V7AlN2 (space group Fm-3m) / DFT-PBEsol / average volume per atom: 12 Å3/atom
CO2 (space group Pbcn) / rVV10 / average volume per atom: 14 Å3/atom [lab value: CO2 (Pa-3): volume = 14.82 Å³/atom (150 K, diffraction)]
YTaN2O (space group Fmmm) / DFT-PBEsol / average volume per atom: 12 Å3/atom
Pt6HfGe4 (space group P-6m2) / DFT-r2SCAN / average volume per atom: 16 Å3/atom
UNiGa5 (space group P4/mmm) / DFT-HSE06 (remark: not the ground state; doubtful) / average volume per atom: 17 Å3/atom [lab value: volume = 17.32 Å³/atom (diffraction)]
Au2AgSn (space group R3m) / DFT-r2SCAN / average volume per atom: 21 Å3/atom
RbCd4Bi3 (space group P4/mmm) / TPSS / average volume per atom: 33 Å3/atom
Ir3Se2Te4 (space group C2/m), +0.75% [100] uniaxial strain / DFT-PBEsol / average volume per atom: 22 Å3/atom
Zr2Nb2Ta4SiGe3 (space group I4mm), -0.8% [001] uniaxial strain / DFT-PBEsol / average volume per atom: 17 Å3/atom
Fe6InSb (space group P4/mmm), +2.4% equibiaxial strain in (001) / DFT-HSE06 (remark: doubtful) / average volume per atom: 15 Å3/atom
TiMn4Al (space group F-43m), -1.5% equibiaxial strain in (111) / DFT-PBEsol / average volume per atom: 12 Å3/atom
MgSc3Ni2 (space group P4/mmm) / DFT-r2SCAN / average volume per atom: 18 Å3/atom
CrRu2 (space group C2/m), +1.2% equibiaxial strain in (001) / PET-OMat-S (machine-learned potential) / average volume per atom: 13 Å3/atom
TiCo2Ge (space group P4/mmm) / PET-OMat-S (machine-learned potential) / average volume per atom: 13 Å3/atom
Zr2CoNiBi2 (space group P-4m2) / r2SCAN+rVV10 / average volume per atom: 20 Å3/atom
Cd5S2SeTe2 (space group I4mm), at a pressure of 2 GPa / vdW-DF-cx / average volume per atom: 23 Å3/atom
TlIrS2 (space group P63/mmc) / DFT (LDA) / average volume per atom: 19 Å3/atom
Sn4Ta4TeSe3 (space group I4mm) / DFT (LDA) / average volume per atom: 22 Å3/atom
Ge3Sc2Se3Te3 (space group R3m), +2.4% equibiaxial strain in (0001) / rev-vdW-DF2 / average volume per atom: 27 Å3/atom
Sr4Sb2S (space group I4/mmm) / DFT (LDA) / average volume per atom: 34 Å3/atom
Cs2SiH6 (space group Fm-3m), +1% uniaxial strain along [001] / DFT-PBEsol / average volume per atom: 16 Å3/atom
Al3AsS3 (space group Cm) / DFT-HSE06 / average volume per atom: 23 Å3/atom
RbLi2BrCl2 (space group Immm), +0.8% [010] uniaxial strain / SevenNet-l3i5 (machine-learned potential) / average volume per atom: 26 Å3/atom
NbNi3 (space group Pmmn), -3% uniaxial strain along [100] / optB88-vdW / average volume per atom: 12 Å3/atom [lab value: unstrained NbNi3 (Pmmn): volume = 12.44 Å³/atom (diffraction)]